{"compound": "delafossite AlAgO2", "space_group": "R-3m", "observed": "optical gap 3.6 eV (powder, diffuse reflectance)", "method": "DD-r²SCANH", "theoretical band gap [eV]": 3.2}
{"compound": "Al3Mn2Hf2", "space_group": "P6/mmm", "method": "r²SCAN+SOC", "remark": "not the ground state", "theoretical band gap [eV]": 0.0}
{"compound": "In3Al3N2As4", "space_group": "P3m1", "method": "revTPSS", "theoretical band gap [eV]": 0.0}
{"compound": "In4Sc3Si2", "space_group": "P-62m", "method": "r²SCAN+SOC", "theoretical band gap [eV]": 0.0}
{"compound": "Mo2WSTe3Se2", "space_group": "Cm", "method": "r²SCAN+rVV10+SOC", "theoretical band gap [eV]": 1.0}
{"compound": "Ga4BaGe3", "space_group": "P4/mmm", "method": "SG4", "theoretical band gap [eV]": 0.0}
{"compound": "SnHgCu2Se3Te", "space_group": "Cm", "system": "-1.5% biaxial strain in (010), no Poisson relaxation", "method": "r²SCAN+D3(BJ)-ATM", "theoretical band gap [eV]": 0.0}
{"compound": "Zn3MgO4", "space_group": "P-43m", "system": "under 2 GPa", "observed": "Zn3MgO4 (alloy, P63mc): band gap 3.83 eV (film, optical absorption)", "method": "HSE06", "theoretical band gap [eV]": 3.0}